Computed values

- InCdPSe [R3m, rhombohedral]: GW (G₀W₀@r²SCAN) theoretical E$_g$ (direct) 1.48 eV, quasiparticle weight at the valence band maximum 0.76, quasiparticle residue at the bottom of the conduction band 0.78, theoretical band gap with SOC 1.42 eV, theoretical direct gap E$_g$,dir with spin-orbit coupling included 1.42 eV
- ScKSiSe$_4$ [P2$_1$/m, monoclinic]: HSE06 theoretical E$_g$ (direct) 2.37 eV, theoretical band gap with SOC 2.27 eV
- strontium pyrotantalate [Cmc2$_1$, orthorhombic]: GW (G₀W₀@r²SCAN) theoretical E$_g$ (direct) 5.12 eV, quasiparticle weight at the valence band maximum 0.76, quasiparticle residue at the bottom of the conduction band 0.82, theoretical band gap with SOC 5.05 eV, theoretical direct gap E$_g$,dir with spin-orbit coupling included 5.08 eV; vs observed: Sr2Ta2O7 (Cmcm): band gap = 4.5 eV, band gap = 4.6 eV
- Rb2VBr6 [Immm]: r²SCAN+U+rVV10 theoretical E$_g$ (direct) 0.64 eV
- K$_2$Cu(SeO$_4$)$_2$·6H$_2$O Tutton's salt: r2SCAN theoretical E$_g$ (direct) 1.49 eV
- VTaInO$_6$ [C2/c, monoclinic]: HSE06 theoretical E$_g$ (direct) 2.61 eV, theoretical band gap with SOC 2.61 eV
- AuPtCl$_4$ [P-1, triclinic]: HSE06 theoretical E$_g$ (direct) 1.49 eV, theoretical band gap with SOC 1.33 eV
- Sb2Se3 [P21/m]: GW (G₀W₀@r²SCAN) theoretical E$_g$ (direct) 0.85 eV, quasiparticle weight at the valence band maximum 0.74, quasiparticle residue at the bottom of the conduction band 0.76, theoretical band gap with SOC 0.52 eV, theoretical direct gap E$_g$,dir with spin-orbit coupling included 0.74 eV; vs observed: Sb2Se3 (Pnma): band gap = 1.2 eV (300 K); Sb2Se3 (phase not stated): smallest direct gap = 1.17 eV (polycrystal, stoichiometric)
- SmPr$_2$Rb$_3$Se$_6$ [C2/m, monoclinic]: HSE06 (remark: 4f levels left out) theoretical E$_g$ (direct) 3.05 eV
- C$_4$H$_{14}$N$_2$O$_6$S$_2$Zn [C2/c, monoclinic]: HSE06 theoretical E$_g$ (direct) 6.26 eV, theoretical band gap with SOC 6.23 eV
- Ca$_2$AsI [R-3m, rhombohedral]: HSE06 theoretical E$_g$ (direct) 2.56 eV, theoretical band gap with SOC 2.08 eV, theoretical direct gap E$_g$,dir with spin-orbit coupling included 2.53 eV
- CoMnO4 [C2/c]: HSE06 theoretical E$_g$ (direct) 2.61 eV
- Np$_2$Ce$_2$N$_7$ [Fd-3m, cubic]: HSE06 theoretical E$_g$ (direct) 1.87 eV
- C$_5$H$_7$Cl$_3$N$_2$O [P2$_1$/c, monoclinic]: HSE06 theoretical E$_g$ (direct) 3.42 eV, theoretical band gap with SOC 3.42 eV
- CeK$_3$Sb$_2$O$_6$ [P-3m1, trigonal]: HSE06 theoretical E$_g$ (direct) 2.30 eV
- ScTlGeI$_6$ [P312, trigonal]: HSE06 theoretical E$_g$ (direct) 3.01 eV, theoretical band gap with SOC 2.65 eV, theoretical direct gap E$_g$,dir with spin-orbit coupling included 2.81 eV